First-principles data

Calculations on AsBrSr2 (No. 166) with r2SCAN+rVV10 yield a κL along a at 300 K (BTE, r2SCAN) of 2.46 W/m·K, a lattice thermal conductivity along the b axis at 300 K (BTE, r2SCAN) of 2.46 W/m·K, a lattice thermal conductivity along [001] at 300 K obtained by solving the BTE with r2SCAN force constants of 1.46 W/m·K, a κ-weighted median phonon MFP (r2SCAN, BTE, 300 K) of 12.5 nm, an isotope-pure κph at T = 300 K, averaged over directions (BTE, r2SCAN) of 2.14 W/m·K and a four-phonon scattering rate of heat-carrying phonons normalized to their total rate at 300 K (Boltzmann equation, r2SCAN functional) of 20.8 %.
With r²SCAN, we obtain for GaGd3O6 (No. 36) (remark: without scattering by spins) a κL along a at 300 K (BTE, r2SCAN) of 4.85 W/m·K, a lattice thermal conductivity along the b axis at 300 K (BTE, r2SCAN) of 4.06 W/m·K, a lattice thermal conductivity along [001] at 300 K obtained by solving the BTE with r2SCAN force constants of 6.23 W/m·K, an isotope-pure κph at T = 300 K, averaged over directions (BTE, r2SCAN) of 5.07 W/m·K and a r2SCAN Boltzmann-transport lattice thermal conductivity κl along the best-conducting direction at 300 K of 6.23 W/m·K. Experimentally, it has a thermal conductivity of 3.2 W/(m K) (polycrystal, 98% dense, 295 K, laser flash).
With r²SCAN, we obtain for Cd4O5Sr (No. 87) a κL along a at 300 K (BTE, r2SCAN) of 4.94 W/m·K, a lattice thermal conductivity along the b axis at 300 K (BTE, r2SCAN) of 4.94 W/m·K, a lattice thermal conductivity along [001] at 300 K obtained by solving the BTE with r2SCAN force constants of 4.14 W/m·K, a κ-weighted median phonon MFP (r2SCAN, BTE, 300 K) of 62.1 nm, an isotope-pure κph at T = 300 K, averaged over directions (BTE, r2SCAN) of 4.70 W/m·K and a four-phonon contribution to the total scattering rate of heat-carrying phonons at 300 K (r2SCAN) of 12.2 %.
Calculations on Bi2CaO6 (No. 162) with r²SCAN yield a κL along a at 300 K (BTE, r2SCAN) of 8.25 W/m·K, a lattice thermal conductivity along the b axis at 300 K (BTE, r2SCAN) of 8.25 W/m·K, a lattice thermal conductivity along [001] at 300 K obtained by solving the BTE with r2SCAN force constants of 3.74 W/m·K, a κ-weighted median phonon MFP (r2SCAN, BTE, 300 K) of 35.4 nm, an isotope-pure κph at T = 300 K, averaged over directions (BTE, r2SCAN) of 6.77 W/m·K and a four-phonon scattering rate of heat-carrying phonons normalized to their total rate at 300 K (Boltzmann equation, r2SCAN functional) of 4.3 %.
Calculations on Ga2GeS (No. 122) with r2SCAN+rVV10 yield a κL along a at 300 K (BTE, r2SCAN) of 10.82 W/m·K, a lattice thermal conductivity along the b axis at 300 K (BTE, r2SCAN) of 10.82 W/m·K, a lattice thermal conductivity along [001] at 300 K obtained by solving the BTE with r2SCAN force constants of 10.68 W/m·K, a κ-weighted median phonon MFP (r2SCAN, BTE, 300 K) of 120.5 nm, an isotope-pure κph at T = 300 K, averaged over directions (BTE, r2SCAN) of 11.01 W/m·K and a four-phonon scattering rate of heat-carrying phonons normalized to their total rate at 300 K (Boltzmann equation, r2SCAN functional) of 9.0 %.
Calculations on wurtzite CdSe (P63mc) with r2SCAN+rVV10 yield a κL along a at 300 K (BTE, r2SCAN) of 5.11 W/m·K, a lattice thermal conductivity along the b axis at 300 K (BTE, r2SCAN) of 5.11 W/m·K, a lattice thermal conductivity along [001] at 300 K obtained by solving the BTE with r2SCAN force constants of 5.73 W/m·K, a κ-weighted median phonon MFP (r2SCAN, BTE, 300 K) of 73.7 nm, an isotope-pure κph at T = 300 K, averaged over directions (BTE, r2SCAN) of 5.42 W/m·K and a four-phonon scattering rate of heat-carrying phonons normalized to their total rate at 300 K (Boltzmann equation, r2SCAN functional) of 44.6 %. In experiments on CdSe (P63mc), the thermal conductivity is 6.2 W/(m K) (hexagonal, point group 6mm, single crystal, in the basal plane, 293 K) and the thermal conductivity is 6.9 W/(m K) (hexagonal, single crystal, along c, undoped).
With r²SCAN, we obtain for OsAs4 (C2221) a κL along a at 300 K (BTE, r2SCAN) of 14.44 W/m·K, a lattice thermal conductivity along the b axis at 300 K (BTE, r2SCAN) of 11.09 W/m·K, a lattice thermal conductivity along [001] at 300 K obtained by solving the BTE with r2SCAN force constants of 11.43 W/m·K, a κ-weighted median phonon MFP (r2SCAN, BTE, 300 K) of 78.7 nm, an isotope-pure κph at T = 300 K, averaged over directions (BTE, r2SCAN) of 12.36 W/m·K and a four-phonon scattering rate of heat-carrying phonons normalized to their total rate at 300 K (Boltzmann equation, r2SCAN functional) of 2.7 %.
With r²SCAN, we obtain for Ga3AlN4 (Pm) a κL along a at 300 K (BTE, r2SCAN) of 126.68 W/m·K, a lattice thermal conductivity along the b axis at 300 K (BTE, r2SCAN) of 164.84 W/m·K, a lattice thermal conductivity along [001] at 300 K obtained by solving the BTE with r2SCAN force constants of 132.38 W/m·K, a κ-weighted median phonon MFP (r2SCAN, BTE, 300 K) of 610.5 nm, an isotope-pure κph at T = 300 K, averaged over directions (BTE, r2SCAN) of 152.29 W/m·K and a four-phonon scattering rate of heat-carrying phonons normalized to their total rate at 300 K (Boltzmann equation, r2SCAN functional) of 2.7 %.
Calculations on Bi2ClScSe4 (No. 12) with r2SCAN+rVV10 yield a κL along a at 300 K (BTE, r2SCAN) of 0.72 W/m·K, a lattice thermal conductivity along the b axis at 300 K (BTE, r2SCAN) of 1.63 W/m·K, a lattice thermal conductivity along [001] at 300 K obtained by solving the BTE with r2SCAN force constants of 0.58 W/m·K, a κ-weighted median phonon MFP (r2SCAN, BTE, 300 K) of 4.5 nm, an isotope-pure κph at T = 300 K, averaged over directions (BTE, r2SCAN) of 1.03 W/m·K and a four-phonon scattering rate of heat-carrying phonons normalized to their total rate at 300 K (Boltzmann equation, r2SCAN functional) of 18.0 %.
Calculations on AuGd3O6 (No. 2) with r²SCAN (remark: without scattering by spins) yield a κL along a at 300 K (BTE, r2SCAN) of 6.96 W/m·K, a lattice thermal conductivity along the b axis at 300 K (BTE, r2SCAN) of 7.57 W/m·K, a lattice thermal conductivity along [001] at 300 K obtained by solving the BTE with r2SCAN force constants of 5.66 W/m·K, an isotope-pure κph at T = 300 K, averaged over directions (BTE, r2SCAN) of 6.68 W/m·K and a r2SCAN Boltzmann-transport lattice thermal conductivity κl along the best-conducting direction at 300 K of 7.76 W/m·K.
Calculations on Cd5Te4S (R3m) with r2SCAN+rVV10 yield a κL along a at 300 K (BTE, r2SCAN) of 3.27 W/m·K, a lattice thermal conductivity along the b axis at 300 K (BTE, r2SCAN) of 3.27 W/m·K, a lattice thermal conductivity along [001] at 300 K obtained by solving the BTE with r2SCAN force constants of 2.62 W/m·K, a κ-weighted median phonon MFP (r2SCAN, BTE, 300 K) of 101.0 nm, an isotope-pure κph at T = 300 K, averaged over directions (BTE, r2SCAN) of 3.08 W/m·K and a four-phonon scattering rate of heat-carrying phonons normalized to their total rate at 300 K (Boltzmann equation, r2SCAN functional) of 34.0 %.
With r²SCAN, we obtain for Al5O12Sc3 (No. 230) a κL along a at 300 K (BTE, r2SCAN) of 5.18 W/m·K, a lattice thermal conductivity along the b axis at 300 K (BTE, r2SCAN) of 5.18 W/m·K, a lattice thermal conductivity along [001] at 300 K obtained by solving the BTE with r2SCAN force constants of 5.18 W/m·K, a κ-weighted median phonon MFP (r2SCAN, BTE, 300 K) of 37.8 nm, a four-phonon scattering rate of heat-carrying phonons normalized to their total rate at 300 K (Boltzmann equation, r2SCAN functional) of 4.8 % and a r2SCAN Boltzmann-transport lattice thermal conductivity κl along the best-conducting direction at 300 K of 5.18 W/m·K.